Simulation summary

Formula  Space group  System  Functional  Remark  Calculated band gap [eV]  experiment
Mo2NbVSe8  #25  -  rVV10  -  0.00  -
W2NiPt  #47  -  PBEsol+DMFT  -  0.00  -
Nb3WFe2  P4/mmm  spins alternating (100) planes  DFT (LDA)  -  0.00  -
La4Y3AlO12  P-1  -1.2% biaxial strain in the (100) plane  evGW@r²SCAN  -  8.18  -
MgPbSnTe3  #156  uniaxial [0001] strain of +3%, laterally clamped  r²SCANh  -  0.54  -
CaPt5  #191  -  DFT-PBEsol  -  0.00  -
In2Ti2O7  #12  +2% (001) biaxial strain, out-of-plane dimension fixed  B1WC  -  4.37  -
CrPt2Al  #123  with the lattice vectors of CrPt2Ga  v2-sregTM  -  0.00  -
Sb4SeSTe4  #6  -  HSE06+D3  -  0.46  -
Ru4CoIr7  #5  -  r²SCAN+rVV10+SOC  -  0.00  -
TaCu6Al5  #65  biaxially strained by +0.8% in the (001) plane  DFT-r2SCAN  -  0.00  -
Ga3AlBSb5  R3m  +1% biaxial strain in the (0001) plane  DFT (LDA)  -  0.00  -
Cd2Sn2SiO8  #12  at 10 GPa  r²SCAN+rVV10  doubtful: the cells may differ in a second way, such as a distortion that only some of them made, so their differences needn't come from the stated change  1.66  -
C4H10Se  #4  at 3 GPa  DD-r²SCANH  -  5.85  -
C23H12F3NO6S4  #2  -  DSH  -  2.87  -
AgGaTe2  #156  -  MS2  -  0.00  AgGaTe2 (chalcopyrite, I-42d): band gap = 1.32 eV (direct)
Fr2NaLiS2  P-4m2  -  DFT-PBEsol  -  2.19  -
3C-SiC  #216  -  PBE0  -  3.06  band gap = 2.3 eV
Ba2BiTaO6  #148  at 3 GPa  WC  -  2.33  Ba2BiTaO6 (R-3): band gap = 3.2 eV (film, 40 nm, optical absorption)
RhAgNiAl5  #156  at 2 GPa  HSE12s  -  0.00  -
half-Heusler HfIrSb  F-43m  -  HSE12s  -  1.64  -
CrMoO3  #167  -  DFT (LDA)  -  0.00  -
C20Br14N4  #2  at 3 GPa  PBEsol+D3(BJ)  -  1.10  -
Mg4RhPd2Ag  #166  +3% (11-20) biaxial strain, out-of-plane dimension fixed  vdW-DF2  -  0.00  -
Ti4Ru  R-3m  -  DFT (LDA)  -  0.00  -
α-ZrCr2  -  biaxially strained by -1.5% in the (111) plane  DFT-PBEsol  -  0.00  -
TaN  P63/mmc  at 1.5 GPa  DFT-HSE06  -  0.00  TaN (ε, hexagonal B35) at ambient pressure: band gap = 0 eV (a metal, no gap)
C4H10Cl2N10Zn  #15  at 8 GPa  HISS  -  6.32  -
TiWIr6  #187  -  DFT-HSE06  -  0.00  -
CrCoPt6  #99  -  LDA (VWN)  -  0.00  -
Y3CoAlS7  #173  -  HLE16  -  0.00  -
SbSe2  #12  initialized in the C2/m phase  r²SCAN+rVV10  -  0.84  -